r²SCAN run on SrAu2 (P6/mmm), -1% equibiaxial strain in (0001) finished: min. optical phonon freq. at Γ (imag. as negative) = 46.40 1/cm
r²SCAN run on CsCl-type nickel monoaluminide, pressurized to 4 GPa finished: N(E) within ~0.2 eV of EF = 0.388 states/eV per atom, ⟨vF⟩ = 7.718 10⁵ m/s, temperature of fusion (T_fus) = 2247 K [experimental value: NiAl (B2, Pm-3m) at ambient pressure: melting point 1682 °C (DTA)]
GGA-PBE run on LaBiLu2O6 (Pm), using the LaYLu2O6 cell parameters finished: average nearest-neighbour interatomic distance = 2.265 angstrom, average Bi-site bond length (7 nearest neighbors) = 2.439 angstrom
PBE+D3(BJ) run on InGaCdO4 (R3m), under +2.25% shear between [1-100] and [11-20] finished: mh* (harmonic average over directions) = 0.911 m_0, total energy per atom referenced to zero strain = 0.812 meV per atom, tangential stress = 0.880 GPa
GGA-PBE run on CoNi4Si10 (R-3m) finished: formation enthalpy = -0.38 eV atom⁻¹
PET-OMat-S (machine-learned potential) run on K2TlScBr6 (Fm-3m), at 4 GPa finished: atomic volume = 33.5 Å³ per atom
optB86b-vdW run on rock-salt SnAs (Fm-3m) finished: atomic volume = 24.0 Å³ per atom
r2SCAN+D3(BJ) run on ilmenite-type magnesium metastannate finished: bulk modulus B0 = 164 GPa
GGA-PBEsol run on Lu2FeCoC2 (Pmmm), +2.4% equibiaxial strain in (100), other strain components zero (remark: doubtful: the average over energy may be far from the value at the Fermi level itself, and can even change the other way) finished: N(E) within ~0.2 eV of EF = 0.660 states/eV per atom
HSE06@PBE run on ordered K0.5Li0.5NbO3 (R32) finished: calculated band-gap energy = 3.82 eV
r²SCAN run on ordered ZrSi1.5Ge0.5C2 (R3m) (remark: doubtful: it includes the strain energy of another functional's geometry) finished: formation enthalpy = -0.11 eV atom⁻¹
PBE+D3(BJ) run on Se5O (C2) finished: formation enthalpy = -0.03 eV atom⁻¹
PET-OMat-S (machine-learned potential) run on Au3In2Sn (C2/m) finished: VRH shear modulus G = 8.76 GPa, E_VRH = 24.69 GPa, isotropic Poisson ratio (VRH) = 0.410, longitudinal sound speed in the polycrystalline material = 2.240 km s⁻¹, transverse elastic wave velocity in the polycrystal = 0.874 km s⁻¹, Debye temperature from elastic constants = 104.2 K
PET-OMat-S (machine-learned potential) run on ordered TiSi0.5Ge0.5 (P2_1/m), +0.5% equibiaxial strain in (001) finished: atomic volume = 15.7 Å³ per atom
LDA run on TaVTe8 (P422) finished: N(E) within ~0.2 eV of EF = 0.371 states/eV per atom, highest spin moment of any atom = 0.000 Bohr magnetons
r²SCAN run on BaSr2Ge3O9 (P4/mmm), +4.5% equibiaxial strain in (110), other strain components zero finished: average nearest-neighbour interatomic distance = 2.126 angstrom, minimum distance from Ba to its nearest neighbors = 2.720 angstrom, d_max from Ba to its first coordination shell = 2.892 angstrom
GGA-PBEsol run on ordered W0.5Mo0.5Co3 (P-6m2) finished: cell length a = 5.040 angstrom, unit-cell parameter c = 4.035 angstrom, mass density = 11.85 g/cm^3, average nearest-neighbour interatomic distance = 2.461 angstrom, minimum distance from W to its nearest neighbors = 2.516 angstrom, d_max from W to its first coordination shell = 2.520 angstrom
r²SCAN run on sodium zinc orthosilicate (Pc), -2.4% equibiaxial strain in (001) finished: calculated band-gap energy = 3.95 eV
GGA-PBEsol run on MnHg2S3 (I-4m2), +1.5% biaxial strain in the (100) plane finished: calculated band-gap energy = 0.00 eV
GGA-PBE run on ordered Sb2Se1.5Te1.5, 2D sheet, uniaxial ε = +2.25% along the shortest lattice translation finished: ionisation energy = 5.26 eV
MACE-MPA-0 (machine-learned potential) run on Ba2H3NS6 (P-62m) (remark: without LO-TO splitting) finished: highest-frequency Γ mode without LO–TO splitting = 2589 1/cm
GGA-PBEsol run on MnZn4S5 (P3m1) finished: effective mass of electrons = 2.74 m_0
r²SCAN run on rutile TiO2 (P42/mnm) (remark: without LO-TO splitting) finished: highest-frequency Γ mode without LO–TO splitting = 812 1/cm [experimental value: highest zone-centre phonon 826 cm⁻¹ (rutile, B2g, highest Raman-active mode)]
GGA-PBEsol run on CdSnO3 (R32), -0.8% biaxial strain in the (11-20) plane finished: calculated band-gap energy = 0.47 eV [experimental value: unstrained CdSnO3 (Pnma): band gap 3.0 eV (powder)]